Calculated properties

PET-MAD-S 1.6 (machine-learned potential) predicts that V₃Mo₃Al₂C₄ (space group P3m1) (remark: without LO-TO splitting) has a highest phonon wavenumber at q = 0 (without LO–TO splitting) of 669 cm^-1.
LDA gives CaGa2As2O7 (space group R32) (remark: doubtful: it includes the strain energy of another functional's geometry) an enthalpy of formation of -2.11 eV/atom.
r²SCAN+D3(BJ) gives TiTeSe₂S₂ (space group P1̄) ((100) biaxial strain, ε∥ = +3.6%, ε⊥ = 0) a strain-induced change in total energy of 16.28 meV/atom and an avg. in-plane stress (+ = tension) of 2.816 GPa.
MACE-MPA-0+D3(BJ) (machine-learned potential) gives wurtzite beryllium sulfide (space group P6₃mc) an enthalpy of formation of -1.14 eV/atom. Experiment gives BeS (zincblende, F-43m) a formation enthalpy of -56 kcal/mol (298.15 K, solution calorimetry).
RPA@r²SCAN predicts that Ru2NiGa (space group P4/mmm) (remark: doubtful: it includes the strain energy of another functional's geometry) has an enthalpy of formation of -0.08 eV/atom.
LDA gives Ru₂RhAg (space group Pmmm) an enthalpy of formation of 0.40 eV/atom.
HSE06 predicts that PtSBr₂ (space group P2₁/m) (+1% (100) biaxial strain) has a theoretical energy gap of 2.07 eV.
HSE06 gives In3Y2SbTe6 (space group Cm) an enthalpy of formation of -0.81 eV/atom.
r²SCAN+D3(BJ)+SOC gives Cs2ZrCl6 (space group P-3m1) (+0.5% uniaxial strain along [1-100]) an atomic volume of 30.4 Å^3/atom. Experiment gives unstrained Cs2ZrCl6 (Fm-3m) a volume of 31.31 Å³/atom (diffraction).
r2SCAN predicts that ordered Si₀.₃Ge₀.₇ (space group R3m) (-2% (0001) biaxial strain) has an atomic volume of 21.2 Å^3/atom.
PBEsol gives Y3Rh2In (space group P4/mmm) an incompressibility of 92 GPa.
SevenNet-0 (machine-learned potential) gives Ba3Bi2 (space group P-3m1) (on the lattice of Sr3Bi2) a minimum optical phonon frequency ω_min at the Γ point (imaginary modes negative) of 39.77 cm^-1.